{"compound": "tetragonal Sr2FeNbO6", "space_group": "P4/mmm, no. 123", "method": "PBE", "density [g/cm³]": 5.452, "mean distance to the nearest neighbour [Å]": 2.116, "lattice constant a [Å]": 3.967, "lattice constant c [Å]": 8.131, "mean distance from the Fe site to its 6 nearest neighbours [Å]": 2.023}
{"compound": "NiAgAl2", "space_group": "R3m", "system": "+3% biaxial strain in the (0001) plane, other dimensions held", "method": "PBEsol", "remark": "doubtful", "energy relative to the unstrained cell [meV/atom]": 19.17}
{"compound": "hexagonal SiO2", "space_group": "P6222, no. 180", "system": "+3% (10-10) biaxial strain, out-of-plane dimension fixed", "method": "PBE", "remark": "doubtful", "energy relative to the unstrained cell [meV/atom]": 22.70}
{"compound": "tetragonal Li2PbGeSe4", "space_group": "I-4, no. 82", "method": "PBE", "remark": "doubtful: it includes the strain energy of another functional's geometry", "formation energy [eV per atom]": -0.67}
{"compound": "orthorhombic Zr3GeO8", "space_group": "Cmmm, no. 65", "method": "PBE", "electron effective mass [electron masses]": 0.70}
{"compound": "orthorhombic TiTaCo2Si2", "space_group": "Pmn21, no. 31", "system": "+0.5% [001] uniaxial strain", "method": "PBEsol", "volume [Å³ per atom]": 12.8}
{"compound": "tetragonal LuPb2AsO6", "space_group": "P4/mmm, no. 123", "method": "PBEsol", "volume [Å³ per atom]": 13.4}
{"compound": "rhombohedral Ti3Nb2C2N3", "space_group": "R3m, no. 160", "system": "(0001)-plane biaxial strain: +1.5%", "method": "PBE", "lattice constant a [Å]": 3.116, "lattice constant c [Å]": 37.46, "density [g/cm³]": 6.255, "mean distance to the nearest neighbour [Å]": 2.181, "shortest distance from C to its first shell of neighbours [Å]": 2.164, "longest distance from C to its first shell of neighbours [Å]": 2.199}
{"compound": "orthorhombic Hf2SiGe", "space_group": "Pmmm, no. 47", "method": "LDA+SOC", "computed band gap [eV]": 0.00}
{"compound": "monoclinic Pt2PdNiSi4", "space_group": "Pm, no. 6", "method": "PBEsol", "volume [Å³ per atom]": 14.1}
{"compound": "monoclinic Cd4SSe3", "space_group": "Cm, no. 8", "system": "+3% [010] uniaxial strain", "method": "AM05", "energy relative to the unstrained cell [meV/atom]": 3.444, "uniaxial stress, positive in tension [GPa]": 1.348}
{"compound": "hexagonal Zr2SnO3", "space_group": "P-6m2, no. 187", "method": "r2SCAN", "density of states within about 0.2 eV of the Fermi level [states/eV per atom]": 0.523}
{"compound": "tetragonal RbFeF4", "space_group": "P4/mmm, no. 123", "system": "(001)-plane biaxial strain: +3%", "method": "SCAN", "magnetic moment [μB per atom]": 0.00}
{"compound": "PbNb2O6", "space_group": "R3", "system": "+1% biaxial strain in the (0001) plane", "method": "PBEsol", "lattice constant a [Å]": 10.57, "lattice constant c [Å]": 11.48, "density [g/cm³]": 6.575, "mean distance to the nearest neighbour [Å]": 1.974, "shortest distance from Pb to its first shell of neighbours [Å]": 2.300, "longest distance from Pb to its first shell of neighbours [Å]": 2.977, "experimental value": "unstrained PbNb2O6 (phase not stated): density = 6.6 g/cm³ (298 K)"}
{"compound": "modified-fluorite RuO2", "method": "SevenNet-l3i5 (machine-learned potential)", "volume [Å³ per atom]": 9.8, "experimental value": "RuO2 (P42/mnm): volume = 10.45 Å³/atom (diffraction)"}
{"compound": "TiO2(B)", "system": "+1.5% strain along [010], no Poisson relaxation", "method": "GFN1-xTB (tight binding)", "remark": "doubtful", "electron effective mass [electron masses]": 2.57, "experimental value": "unstrained TiO2 (anatase, I41/amd): electron mass = 1 m_e (approximate)"}
{"compound": "Mn2SeTe", "space_group": "P3m1", "method": "MACE-MPA-0 (machine-learned potential)", "remark": "not the ground state", "shear modulus (Hill average) [GPa]": 13.72, "Young's modulus (Hill average) [GPa]": 36.81, "elastic constant C11 [GPa]": 57.56, "elastic constant C12 [GPa]": 28.49, "elastic constant C13 [GPa]": 27.17, "elastic constant C33 [GPa]": 66.95}
{"compound": "hexagonal TiN", "space_group": "P63/mmc, no. 194", "method": "SCAN", "density of states within about 0.2 eV of the Fermi level [states/eV per atom]": 0.349}
{"compound": "tetragonal HfSi5N8", "space_group": "I-4, no. 82", "method": "PBE", "volume [Å³ per atom]": 10.7}
{"compound": "cubic perovskite CsPbBr3", "system": "-2.4% [110] uniaxial strain", "method": "PBEsol", "volume [Å³ per atom]": 40.3, "experimental value": "unstrained CsPbBr3 (Pm-3m): volume = 40.45 Å³/atom (diffraction)"}
{"compound": "monoclinic ZrPt2NiSi4", "space_group": "Pm, no. 6", "system": "+2.4% [001] uniaxial strain", "method": "LDA", "density of states within about 0.2 eV of the Fermi level [states/eV per atom]": 0.557}
{"compound": "monoclinic Co2SSb2O", "space_group": "Pm, no. 6", "system": "(010)-plane biaxial strain: +1.5%", "method": "LDA", "remark": "doubtful", "density of states within about 0.2 eV of the Fermi level [states/eV per atom]": 0.272}
{"compound": "monoclinic MgZrO3", "space_group": "Cm, no. 8", "system": "(001)-plane biaxial strain: -2.4%", "method": "r2SCAN", "computed band gap [eV]": 3.37}
{"compound": "InGaAl2O6", "space_group": "P-3m1", "method": "PBE+D2", "hole mass (harmonic mean over directions) [m_e]": 1.488}
{"compound": "Cr4S3Se3", "space_group": "R3", "system": "-0.8% uniaxial strain along [0001]", "method": "LAK", "magnetic moment [μB per atom]": 0.00}
{"compound": "monoclinic NaNiSe2", "space_group": "C2/c, no. 15", "system": "(001)-plane biaxial strain: +1%", "method": "PBEsol", "density of states within about 0.2 eV of the Fermi level [states/eV per atom]": 0.700, "energy relative to the unstrained cell [meV/atom]": 0.769, "mean in-plane stress, positive in tension [GPa]": 0.632}
{"compound": "orthorhombic ZnPb", "space_group": "Pmma, no. 51", "method": "PBE", "volume [Å³ per atom]": 25.3}
{"compound": "tetragonal Ba2YNbO6", "space_group": "P4/mmm, no. 123", "method": "MACE-MPA-0+D3(BJ) (machine-learned potential)", "volume [Å³ per atom]": 15.5, "experimental value": "Ba2YNbO6 (Fm-3m): volume = 14.99 Å³/atom (diffraction)"}
{"compound": "Cs2GeSnI6", "space_group": "P4/m", "method": "HSE06@PBE", "computed smallest direct gap [eV]": 0.659, "experimental value": "Cs2GeSnI6 (alloy, R3m): band gap = 1.5 eV (film, optical absorption)"}
{"compound": "rhombohedral InGa2AlSe6", "space_group": "R3, no. 146", "system": "-1% [0001] uniaxial strain", "method": "optB88-vdW", "remark": "doubtful: the k-mesh, or the interpolation on it, may be too coarse", "density of states within about 0.2 eV of the Fermi level [states/eV per atom]": 0.023}
{"compound": "Sb2S3", "system": "sheet, +2% uniaxial strain in its plane, at right angles to a shortest lattice vector", "method": "PBEsol", "energy relative to the unstrained cell [meV/atom]": 0.246, "uniaxial stress, positive in tension [N/m]": 0.240}
{"compound": "full-Heusler CrCo2Al", "system": "(001)-plane biaxial strain: +0.8%", "method": "PBEsol", "density [g/cm³]": 7.259, "mean distance to the nearest neighbour [Å]": 2.446, "shortest distance from Co to its first shell of neighbours [Å]": 2.446, "longest distance from Co to its first shell of neighbours [Å]": 2.446, "strain normal to the (001) plane [%]": -1.003}